{"formula": "Nb-W compound Nb2W5", "sg": "R-3m", "xc": "PET-OMAD-S (machine-learned potential)", "V/N [Å3/atom]": 16.2}
{"formula": "Cd5Se2Te3", "sg": "R3m", "xc": "MS1", "ΔEf [eV per atom]": -0.50}
{"formula": "beta-cristobalite SiO2", "sg": "I-42d", "case": "uniaxial strain ∥ [100]: +1%", "xc": "mBEEF", "V/N [Å3/atom]": 15.4, "experiment": "unstrained SiO2 (P3121): volume 12.58 Å³/atom (diffraction)"}
{"formula": "ZnCuAgSiSe4", "sg": "I-4", "case": "(100) plane strained biaxially by +1%", "xc": "HSE06 hybrid DFT", "wavenumber of the lowest-lying optical phonon at the Brillouin zone centre (negative if imaginary) [1/cm]": 51.78}
{"formula": "ordered Hf0.5Zr0.5MoSi", "sg": "Cm", "case": "fixed HfZrTa2Si2 cell", "xc": "r2SCAN meta-GGA", "electrical resistivity at 300 K [μΩ cm]": 60.1}
{"formula": "silver tin gallium fluoride AgSnGaF6", "sg": "P312", "xc": "r2SCAN meta-GGA", "calculated energy band gap [eV]": 3.07}
{"formula": "BaIn2Cl2Br2", "sg": "C2/m", "xc": "rVV10", "hole conductivity effective mass (directional harmonic mean) [m₀]": 1.155, "GH [GPa]": 4.63, "Young's modulus E in the Hill approximation [GPa]": 12.68, "Poisson's ratio (Voigt–Reuss–Hill average)": 0.370, "polycrystalline longitudinal sound velocity [km s⁻¹]": 2.397}
{"formula": "Zr2Ti2GeSi", "sg": "P4mm", "xc": "HISS", "mean density of states in a window of roughly ±0.2 eV centred on EF [states/eV per atom]": 0.612, "GH [GPa]": 69.61, "Young's modulus E in the Hill approximation [GPa]": 179.9, "elastic stiffness c11 [GPa]": 207.1, "elastic stiffness c12 [GPa]": 104.8, "elastic stiffness c13 [GPa]": 96.97}
{"formula": "CuInTeS", "sg": "Cc", "xc": "SCAN0", "calculated energy band gap [eV]": 1.79}
{"formula": "SnZnSSe", "sg": "R-3m", "xc": "r2SCAN meta-GGA", "ΔEf [eV per atom]": -0.46}
{"formula": "Mg3STe2", "sg": "Imm2", "xc": "PET-OMAD-S (machine-learned potential)", "ΔEf [eV per atom]": -1.00}
{"formula": "Ba-Pt-Ga compound BaPtGa3", "sg": "I4mm", "xc": "HSE06 hybrid DFT", "bulk modulus [GPa]": 67}
{"formula": "Lu-Cu-Au compound Lu2CuAu", "sg": "Fm-3m", "case": "fixed Y2CuAu cell", "xc": "r2SCAN+SOC", "mean density of states in a window of roughly ±0.2 eV centred on EF [states/eV per atom]": 0.505}
{"formula": "rubidium silver titanium selenide Rb2Ag2TiSe4", "sg": "C222", "xc": "rMS-RPBEl", "me* [m₀]": 1.08}
{"formula": "LaNb2Al4", "sg": "I4/mmm", "xc": "DFT (PBEsol)", "bulk modulus [GPa]": 108}
{"formula": "scandium indium nitride Sc2InN3", "sg": "I4/mmm", "case": "(001) plane strained biaxially by +2.25%", "xc": "r2SCAN meta-GGA", "V/N [Å3/atom]": 12.2}